Computed values

DFT-PBE predicts that GeBiSbSe4 (space group I-4m2) has a formation energy of -0.19 eV/atom.
DFT-PBEsol predicts that monoclinic GaIn2N3 (space group Pm) (+1.2% uniaxial deformation along [010]) has a volume of 14.1 Å³/atom.
PBE+D3(BJ) gives orthorhombic Sb2CO5 (space group Imm2) (at 3 GPa) a volume of 12.6 Å³/atom.
PET-OMAD-S (machine-learned potential) gives cubic In (space group Pm-3m) (at 1 GPa) a volume of 26.8 Å³/atom. As measured, In (I4/mmm) at ambient pressure has a volume of 26.02 Å³/atom (diffraction).
PBEsol+U gives trigonal Zn5CdS6 (space group P3m1) (at 0.5 GPa) a hole mass (harmonic mean over directions) of 0.594 m_e.
r2SCAN+D3(BJ) predicts that a sheet of Sb2SSeI2 has an electron affinity of 4.33 eV.
rev-vdW-DF2 gives LiSbO2 (space group P4mm) (-0.8% uniaxial strain along [110]) an energy relative to the unstrained cell of 0.497 meV/atom and a uniaxial stress, positive in tension of -1.465 GPa.
PW91 predicts that rhombohedral WSiC2 (space group R3m) has a density of states within about 0.2 eV of the Fermi level of 0.393 states/eV per atom and a mean Fermi velocity of 3.354 10⁵ m/s.
MACE-MPA-0 (machine-learned potential) predicts that trigonal Sn2Ge5C (space group P3m1) (remark: without LO-TO splitting) has a highest zone-center phonon frequency of 478 cm-1.
DFT-r2SCAN gives monoclinic ZrSiN2O (space group P21) a calculated band gap of 3.65 eV.
DFT-PBE gives orthorhombic MoTa (space group Cmmm) (+0.75% equibiaxial strain in (100)) a longest distance from Mo to its first shell of neighbours of 2.846 Å and a strain normal to the (100) plane of -0.631 %.
DFT-PBEsol gives TaAl5 (space group R-3c) (+2.25% uniaxial strain along [0001]) a mean transverse strain of -0.533 %.
SevenNet-l3i5 (machine-learned potential) predicts that trigonal Si2GeSn (space group P3m1) (+0.8% equibiaxial strain in (11-20)) has an energy relative to the unstrained cell of 1.072 meV/atom and a mean in-plane stress, positive in tension of 0.864 GPa.
DFT (LDA) gives trigonal GaInTe2 (space group P3m1) a formation energy of -0.28 eV/atom.
WC gives tetragonal SnF2 (space group P41212) (+1.6% uniaxial deformation along [100]) a calculated band gap of 3.25 eV.
DFT-PBEsol gives tetragonal GaIn2AlAs4 (space group P-42m) (under uniaxial strain of +1.6% in the [001] direction, other dimensions fixed) (remark: without LO-TO splitting) a highest zone-center phonon frequency of 327 cm-1.
DFT-HSE06 gives luzonite-type In3GaAs4 (space group P-43m) a calculated smallest direct gap of 0.626 eV. In the lab, In0.75Ga0.25As (alloy, F-43m) shows a band gap of 0.57 eV (12 K, band-to-band photoluminescence peak).
GW (G0W0 from PBE) predicts that Sr3CdF8 (space group Pm-3m) has a calculated smallest direct gap of 7.975 eV.
GLLB-SC gives rhombohedral CdPbTe2 (space group R3m) a hole mass (harmonic mean over directions) of 0.565 m_e.
PBE+U predicts that orthorhombic PbPdEu (space group Pnma) has a lattice constant a of 7.658 Å, a lattice constant b of 4.822 Å and a lattice constant c of 8.493 Å. In the lab, it shows a = 7.524, b = 4.76, c = 8.268 Å (Guinier powder X-ray diffraction, on the paper's own axes).
DFT-r2SCAN predicts that CdZnO2 (space group P3m1) has a calculated smallest direct gap of 0.429 eV.
non-SCC DFTB (tight binding) gives alpha-quartz SiO2 (space group P3221) a lowest optical phonon at the zone centre (negative if imaginary) of 110.6 cm⁻¹.
DFT-PBEsol predicts that rhombohedral Al2YLaO6 (space group R32) (+2.4% equibiaxial strain in (0001)) has a calculated smallest direct gap of 4.445 eV.
LDA (VWN) predicts that WGeSi (space group I4mm) has a density of states within about 0.2 eV of the Fermi level of 0.168 states/eV per atom and a mean Fermi velocity of 4.857 10⁵ m/s.
MACE-MPA-0 (machine-learned potential) gives CoFe (space group Cmm2) (+3% biaxial strain in the (010) plane) a volume of 12.0 Å³/atom. In experiments on unstrained CoFe (Pm-3m), the volume is 11.66 Å³/atom (diffraction).
HSE06@PBE predicts that monoclinic In4S3Se3 (space group P2/m) has a calculated smallest direct gap of 1.050 eV.
DFT-r2SCAN gives monoclinic Ge2STe (space group Cm) (+2% equibiaxial strain in (001)) a strain normal to the (001) plane of -1.700 %.
DFT (LDA) gives hexagonal Ga2SeS (space group P-6m2) (remark: without LO-TO splitting) a highest zone-center phonon frequency of 351 cm-1. In the lab, GaSe0.5S0.5 (alloy, layered hexagonal, P63/mmc) shows a highest zone-centre phonon of 340 cm⁻¹ (Raman spectroscopy).
revPBE+D3 gives tetragonal KRbBrI (space group P4/mmm) (remark: without LO-TO splitting) a highest zone-center phonon frequency of 97 cm-1.
DFT-PBEsol gives orthorhombic Al6W2Nb (space group C222) a density of states within about 0.2 eV of the Fermi level of 0.767 states/eV per atom.
Stillinger-Weber (force field) predicts that trigonal Zn2STe (space group P3m1) has a volume of 24.1 Å³/atom.
PBE+U predicts that triclinic MnW2LaO8 (space group P-1) has a net magnetic moment of 0.33 μB/atom.